DFT results

Within HSE, monoclinic HfZrO₄ (HZO) (P2₁/c, monoclinic) is found to have a calculated Eg^dir of 5.37 eV.
monoclinic PdGeS₃ (C2/m, monoclinic) was studied in HSE, where its calculated Eg^dir equals 2.42 eV.
Within HSE, WMoSe4 (P-6m2) is found to have a calculated Eg^dir of 1.68 eV. As measured, WMoSe4 (alloy, P63/mmc) has a smallest direct gap of 1.6 eV (80 K, reflectance).
monoclinic LiZr₂N₃ (C2/m, monoclinic) was studied in GGA-PBEsol, where its calculated Eg^dir equals 0.70 eV.
triclinic SnICl₂ (P1̄, triclinic) was studied in HSE, where its calculated Eg^dir equals 2.67 eV.
Within HSE, tetragonal Sc₂B₂O₅F₂ (I4̄2m, tetragonal) is found to have a calculated Eg^dir of 6.47 eV.
Within HSE, orthorhombic CsZnScS₃ (Cmcm, orthorhombic) is found to have a calculated Eg^dir of 3.24 eV.
monoclinic RbAuI₃ (C2/m, monoclinic) was studied in HSE, where its calculated Eg^dir equals 0.95 eV.
monoclinic Lu₂Br₂Cl (C2/m, monoclinic) was studied in HSE06+D3, where its calculated Eg^dir equals 1.62 eV, its mass per unit volume equals 7.09 g/cm³ and its energy relative to competing phases equals -9 meV per atom.
Within r²SCAN, monoclinic KAlSi₂O₆ (P2₁, monoclinic) is found to have a calculated Eg^dir of 5.51 eV.
monoclinic CsGaTe₂ (C2/c, monoclinic) was studied in HSE, where its calculated Eg^dir equals 2.29 eV and its calculated band-gap energy (incl. SOC) equals 2.09 eV.
Within r²SCAN, NaCuO2 (C2/m) is found to have a calculated Eg^dir of 1.26 eV.
Within HSE, Cd2(SO4)S (I-42d) is found to have a calculated Eg^dir of 4.13 eV.
tetragonal H₂O₂ (hydrogen peroxide) (P4₁2₁2, tetragonal) was studied in r²SCAN+D4, where its calculated Eg^dir equals 5.46 eV.
Within HSE, CsPaF6 (R-3) is found to have a calculated Eg^dir of 6.75 eV.
trigonal Na₃(N₃)₂F (P3̄m1, trigonal) was studied in HSE, where its calculated Eg^dir equals 5.77 eV, its mass per unit volume equals 2.04 g/cm³ and its energy relative to competing phases equals 14 meV per atom.